Computed values

Formula & Space group & Case & Method & Calculated band gap [eV] & experimental value \\
\hline
TaRu2Al5 & I4/mmm & at 6 GPa & HSE06 & 0.00 & - \\
YScNb3C4 & Cm & - & HISS & 0.00 & - \\
Na$_3$SbTe$_4$ & No. 12 & at the lattice parameters of Ag$_3$SbTe$_4$ & WC & 0.00 & - \\
CoNiCuAl$_2$ & No. 156 & - & r²SCAN+rVV10 & 0.00 & - \\
Cs$_3$RhH$_6$ & No. 225 & - & HSE06 & 4.30 & - \\
BTe$_3$O$_3$F$_{15}$ & No. 176 & - & PBEsol+D3(BJ) & 4.35 & - \\
FePt$_2$Co$_6$ & No. 12 & - & HSE06 & 0.00 & - \\
C18H16O2 & P21/c & - & vdW-DF3-opt1 & 2.78 & - \\
AuCu$_2$GeTe$_4$ & No. 121 & - & LDA & 0.00 & - \\
Hf$_2$TaSe$_4$Te$_2$ & No. 12 & applied [010]–[001] shear of +1.5% & r²SCAN+D3(BJ) & 0.00 & - \\
MnIn$_2$SnO$_6$ & No. 146 & +1.5% biaxial strain parallel to (10$\bar{1}$0) & r²SCAN-L & 0.00 & - \\
O₂PbS₂SrZn₂ & P3m1, trigonal & under uniaxial strain of -1.2% in the [11-20] direction & DD-r²SCANH & 3.77 & - \\
TiMo$_4$Cu & No. 216 & - & PBEsol & 0.00 & - \\
C$_6$H$_8$O$_2$ & No. 15 & pressure: 8 GPa & LDA & 1.93 & - \\
Ba$_4$CaTe$_5$ & No. 166 & - & HSE06 & 2.23 & - \\
α-V2O5 & Pmmn & +2.25% shear strain between [010] and [001] & AM05 & 1.69 & unstrained V2O5 (orthorhombic alpha-V2O5, Pmmn): optical gap = 2.47 eV (powder, UV-Vis absorption) \\
Ag2MoTe4 & I-42m & - & rVV10+U & 0.23 & - \\
Mn$_2$GeSe$_4$ & No. 121 & uniaxial strain ε = -0.8% along [001] & HSE06 & 2.03 & - \\
Au$_4$Ag$_2$Cd$_3$ & No. 12 & ε$_{biax}$ = -2.4% in the (010) plane, all other strains zero & r²SCAN+D3(BJ) & 0.00 & - \\
LaPdZn & No. 62 & uniaxial strain ε = +2% along [001] & optB88-vdW & 0.00 & - \\
Ti$_2$Nb$_2$IrCu & No. 123 & at the lattice parameters of Zr$_2$Ti$_2$IrCu & HSE06 & 0.00 & - \\
HfZn$_3$AlGa$_2$ & No. 15 & - & MS-B86bl & 0.00 & - \\
In$_3$BP$_2$As$_2$ & No. 35 & - & HLE17 & 0.48 & - \\
PbSnS$_2$ & No. 2 & - & LDA & 0.50 & PbSnS2 (Pnma): optical gap = 1.05 eV \\
Chevrel-phase Mo$_3$Te$_4$ & - & uniaxial strain ε = -1% along [0001] & HSE06 & 0.00 & unstrained Mo3Te4 (hR15, R-3): band gap = 0 eV (a metal, no gap) \\
Tl$_2$AsGeH & No. 11 & - & sX-LDA & 0.00 & - \\
LaIn$_2$BiSe$_4$ & No. 10 & +2.4% biaxial strain parallel to (010) & LAK & 0.87 & - \\
CaSnSb$_2$O$_8$ & No. 12 & at the lattice parameters of SrSnSb$_2$O$_8$ & B3PW91 & 3.28 & - \\
SrCdS$_2$O$_8$ & No. 148 & at the lattice parameters of SrMgS$_2$O$_8$ & TASK & 7.00 & - \\
C6Br4O6Ru2 & C2/m & +3.6% shear strain between [100] and [010] & r²SCAN0+SOC & 4.46 & - \\
NbB$_3$ & No. 166 & - & LDA & 0.00 & - \\
C$_2$N$_2$S$_2$Se & No. 62 & pressure: 1.5 GPa & GW (G₀W₀@HSE06) & 4.33 & - \\